Simulation summary

BLYP predicts that cubic magnesium peroxide has a calculated widest DOS gap near the Fermi level EF of 4.103 eV and a calculated energy gap between occupied and unoccupied states of 4.103 eV. Measurements on MgO2 (Pa-3) find an optical gap of 4.41 eV (nanostructure, UV-Vis absorption).
PET-OMAD-S+D3(BJ) (machine-learned potential) gives GaAlSeS [P3m1] a cell volume per atom of 21.5 A^3/atom.
HSE06 predicts that Al2SeSTe [Cc] has a calculated energy gap of 3.45 eV.
r2SCAN predicts that the (100) surface of Mg-Ga-Al compound Mg2GaAl2 [No. 10] (13.0 Å thick film) has a specific surface energy of 0.84 J/m2.